Computed values

- orthorhombic Cl (elemental chlorine) (space group Cmce), pressure: 8 GPa: rVV10 volume 19.8 Å³/atom; vs expt.: Cl (Cmce) at ambient pressure: volume 28.86 Å³/atom (113 K, diffraction)